Simulation summary

PBE+D3(BJ) predicts that In6Se5S (#8) has an E_form of -0.5 eV/atom.

r²SCAN predicts that Mo4Cr4CN7 (#156) (remark: doubtful) has an E_form of -0.4 eV/atom.

PBE+D3(BJ) gives a nanosheet of CdCl2 (#166) (1 layer) an E_form of -1.1 eV/atom.

GGA-PBEsol gives rhombohedral LaAlO3 (R-3c) (remark: doubtful: it includes the strain energy of another functional's geometry) an E_form of -3.5 eV/atom. Measurements on it find a formation enthalpy of -3588 kJ/mol for La2Al2O6 (298 K).

LAK predicts that orthorhombic CaCl2 (#58) (remark: doubtful: it includes the strain energy of another functional's geometry) has an E_form of -2.8 eV/atom. Experimentally, it has a formation enthalpy of -795.4 kJ/mol (quoted from a thermochemical compilation).

SCAN gives HfTi3Si3Ge (#6) (remark: doubtful: it includes the strain energy of another functional's geometry) an E_form of -0.7 eV/atom.

PBEsol+D3(BJ) predicts that a sheet of Sb4Se3S3 (remark: doubtful: it includes the strain energy of another functional's geometry) has an E_form of -0.2 eV/atom.

AM05 predicts that Zn3SO2 (#36) (remark: doubtful: it includes the strain energy of another functional's geometry) has an E_form of -1.1 eV/atom.

GGA-PBE predicts that Ga3PAsSb (Cm) has an E_form of -0.3 eV/atom.

DFT-LDA gives InGa2AlSb3As (#8) an E_form of -0.1 eV/atom.

GGA-PBE gives orthorhombic PtSi (#62) (remark: doubtful: it includes the strain energy of another functional's geometry) an E_form of -0.6 eV/atom. As measured, PtSi (Pnma) has a formation enthalpy of -120 kJ/mol (298.15 K).

SevenNet-0 (machine-learned potential) gives MgCd2C3N6 (#12) an E_form of -0.2 eV/atom.

MACE-MPA-0 (machine-learned potential) predicts that 1T-TiSe2 (P-3m1) (remark: doubtful: it includes the strain energy of another functional's geometry) has an E_form of -1.1 eV/atom.

PET-OMat-S (machine-learned potential) gives Al5GaPAs2Sb3 (Pm) an E_form of -0.3 eV/atom.

GGA-PBE gives Mn2SbBi (#187) an E_form of 0.1 eV/atom.

DFT-LDA gives Ni2GeO4 (Fd-3m) (remark: doubtful) an E_form of -1.3 eV/atom.